tetragonal terbium vanadate (No. 141) / vdW-DF3-opt2 / formation enthalpy: -3.23 eV atom⁻¹
tetragonal zirconium silicon sulfide (No. 129) / vdW-DF-cx (remark: the same as without the splitting, since it is a metal in vdW-DF-cx) / top Γ-point phonon frequency ν_max with the long-range dipole-dipole (LO-TO) correction: 355 cm-1
cubic YCu (No. 221) / PBE / atomic volume: 21.1 Å³/atom
defect chalcopyrite zinc thiogallate / optB88-vdW / formation enthalpy: -0.80 eV atom⁻¹
tetragonal Cr₅B₃ (No. 140) / PBE / Cr spin magnetic moment ms: 0.00 μB
orthorhombic potassium cyanide (No. 59) / PET-OMATPES (a learned potential that was trained on r²SCAN), at its own relaxed structure and not DFT's / formation enthalpy: -0.39 eV atom⁻¹ [measured: KCN (Fm-3m): formation enthalpy -112 kJ/mol (298 K)]
MnNb2O6 (Pbcn) / HSE06+D3 (remark: D3 may have made this false; in its own antiferromagnetic order) / magnetic moment per atom: 0.00 Bohr magnetons per atom
n = 2 Ruddlesden–Popper Sr₃Ti₂O₇ / PBEsol / formation enthalpy: -3.20 eV atom⁻¹
tetragonal CsPb₂Br₅ / optB88-vdW / cell length a: 8.531 Å / lattice constant c: 14.940 Å [measured: a = 8.493, c = 15.179 Å (layered tetragonal, single crystal, 300 K, single-crystal XRD)]
cubic Bi₁₂GeO₂₀ (No. 197) / BLYP / static dielectric constant ε0: 66.9 [measured: static permittivity 40 (unclamped)]
tetragonal RbSn₂Br₅ (No. 140) / BEEF-vdW / computed E_gap: 2.52 eV [measured: band gap 3.08 eV (powder, diffuse reflectance)]
orthorhombic Eu₃In₂P₄ (No. 58) / r²SCAN+D4 / atomic volume: 24.9 Å³/atom [measured: volume 25.59 Å³/atom (90 K, diffraction)]
orthorhombic NaGe₃P₃ (No. 26) / r2SCAN / cell length a: 3.630 Å / cell length b: 8.412 Å / lattice constant c: 10.444 Å [measured: a = 3.628, b = 8.407, c = 10.332 Å (93 K, diffraction, on the paper's own axes)]
wolframite-type magnesium molybdate / BLYP (remark: of the electrons alone, at long wavelengths) / refractive index: 2.17 / birefringence: 0.288 [measured: MgMoO4 (C2/m): refractive index 1.83 (powder, at 589 nm, middle principal value, grain immersion in white light)]
rock-salt YbS (Fm-3m) / BLYP / elastic constant C33: 131 GPa / elastic constant C44: 36.4 GPa / elastic constant C66: 36.4 GPa
monoclinic gold trichloride (No. 14) / B3LYP (remark: it relaxed far from the starting structure) / atomic volume: 57.6 Å³/atom [measured: volume 26.81 Å³/atom (diffraction)]